Computed values

trigonal TlGeP (space group P3m1); LDA; 589 nm reflectivity: 42.67 %; n(589 nm): 3.683; 589 nm extinction coefficient: 1.941; n(193 nm): 0.942; 193 nm extinction coefficient: 2.397
51R-SiC (space group R3m); r2SCAN; electron effective mass m*: 0.47 m0 [expt.: SiC (phase not stated): electron mass = 0.6 m_e (mean value)]
rhombohedral intermetallic Ni2AgSn4 (space group R-3m); PET-OMat-S (machine-learned potential); V/N: 20.5 A^3/atom
rhombohedral rubidium bismuth chloride (RbBiCl6) (space group R-3m), in the CsBiCl6 lattice; GW (G0W0 from HSE06); theoretical band gap E_g: 3.58 eV
BaCu2O2 (space group I41/amd), +3% biaxial strain in the (110) plane, other dimensions held; HSE06; theoretical smallest valence-to-conduction band gap at the same k-point: 2.861 eV; average in-plane normal stress (+ tensile, − compressive): 4.514 GPa
tetragonal cadmium hafnium fluoride (CdHfF6) (space group P4/mmm), ordering with P4/mmm symmetry, 33% of pairs unlike; r2SCANh; E_onset (α = 10 μm⁻¹): 7.206 eV; 589 nm reflectivity: 2.725 %; n(589 nm): 1.395; 589 nm extinction coefficient: 0.000; n(193 nm): 1.608; 193 nm extinction coefficient: 0.047
rhombohedral Al7PAs4Sb2 (space group R3m); LDA (remark: doubtful: it includes the strain energy of another functional's geometry); formation energy per atom: -0.35 eV per atom
MnSi (space group Pm-3m); r2SCAN; bulk elastic modulus: 254 GPa [expt.: MnSi (P213): bulk modulus = 164 GPa]
triclinic C10H6Se2 (space group P-1), at 1.5 GPa; r2SCAN+rVV10; V/N: 10.6 A^3/atom [expt.: C10H6Se2 (P-1) at ambient pressure: volume = 12.25 Å³/atom (298 K, diffraction)]
hexagonal intermetallic Co7Pd (space group P-6m2), +1% biaxial (10-10) strain at constant perpendicular cell length; PBEsol; average nearest-neighbor distance: 2.474 Å; shortest bond length from Co to its first coordination sphere: 2.431 Å; longest Co bond length in the first coordination shell: 2.638 Å
trigonal Nb3TiCN3 (space group P3m1), +1.6% equibiaxial strain in (0001); r2SCAN; V/N: 10.9 A^3/atom
Mn2Fe3Co2 (space group Cm), +1.8% shear strain between [010] and [001]; PBEsol; average nearest-neighbor distance: 2.386 Å; shortest bond length from Fe to its first coordination sphere: 2.383 Å; longest Fe bond length in the first coordination shell: 2.424 Å
tetragonal intermetallic MgPd2Ag (space group P4/mmm); r2SCAN+D3(BJ); N(E) within ~0.2 eV of E_F: 0.246 states/eV per atom; average Fermi velocity: 8.123 10⁵ m/s
BaRuPF (space group P4/nmm), +2% uniaxial strain along [100]; HSEsol; N(E) within ~0.2 eV of E_F: 0.130 states/eV per atom
trigonal AlGa7Se5S3 (space group P3m1), +0.75% equibiaxial strain in (0001); r2SCAN+D3(BJ); V/N: 23.6 A^3/atom
monoclinic tin cadmium oxide (Sn2CdO3) (space group P21/m), in the Sn2ZnO3 lattice; rev-vdW-DF2; N(E) within ~0.4 eV of E_F: 0.123 states/eV per atom
HfVSi4C6 (space group Cm); HSE06 (remark: doubtful); theoretical band gap E_g: 1.01 eV
LaNiSn (space group P63/mmc); rMS-RPBEl; V/N: 23.8 A^3/atom
CaIrO3-type Al2O3, at 6 GPa; PBEsol; electron effective mass m*: 0.37 m0
TiCo2Si6 (space group P-3m1); LAK (remark: doubtful: it includes the strain energy of another functional's geometry); formation energy per atom: -0.18 eV per atom
PuIr2Si2 (space group P4/nmm), +2.25% uniaxial strain along [110]; PBEsol (remark: not the ground state); V/N: 16.6 A^3/atom
trigonal barium manganese osmium oxide (BaMnOsO6) (space group P-31c); PBEsol; highest spin moment of any atom: 2.381 μB; energy difference ΔE with respect to the P312 ordered configuration: -0.169 meV per atom
monoclinic strontium gold oxide (SrAuO2) (space group C2/m), ε = -1.5% along [010], all other strain components zero; HSE06 (remark: doubtful: the k-points may have missed a band edge, or a crossing of bands); theoretical band gap E_g: 3.00 eV
trigonal intermetallic In2AgAu3Sn3 (space group P3m1), +2.25% [11-20]/[0001] shear strain; PBEsol; E_strain: 0.278 meV per atom; shear stress component: 0.250 GPa
hexagonal barium strontium iodide (Ba2SrI6) (space group P-62m), +1.6% uniaxial deformation along [11-20]; vdW-DF-cx; V/N: 39.3 A^3/atom
tetragonal Ag2NaGeSi (space group I4mm); PBEsol; formation energy per atom: 0.01 eV per atom
tetragonal Sn2CdSe2Te (space group I4/mmm); LDA; formation energy per atom: -0.40 eV per atom
monoclinic tungsten tantalum carbide (W2Ta2C3) (space group C2/m); MACE-MPA-0 (machine-learned potential); bulk elastic modulus: 297 GPa
monoclinic intermetallic Pt4CuAl3 (space group P2/m); EAM (force field) (remark: doubtful: it relaxed to a cell whose proportions differ from the given one's by over 8%); modulus of rigidity (Hill average): 51.22 GPa; polycrystalline Young's modulus (Hill): 140.7 GPa; Poisson's ratio from the Hill-averaged bulk and shear moduli: 0.373; polycrystalline P-wave velocity: 4.383 km/s; speed of sound (shear waves, polycrystal): 1.973 km/s; θ_D^el: 271.1 K
tetragonal intermetallic Pt9AuSn2 (space group P4/mmm), +3% equibiaxial strain in (001); HSE06; theoretical band gap E_g: 0.00 eV
rhombohedral KLi2AsI6 (space group R-3); MACE-MPA-0 (machine-learned potential); bulk elastic modulus: 9 GPa
α-NbO2, at 1.5 GPa; PET-MAD-S 1.6 (machine-learned potential); lowest zone-center optical phonon frequency (negative if imaginary): 56.11 cm^-1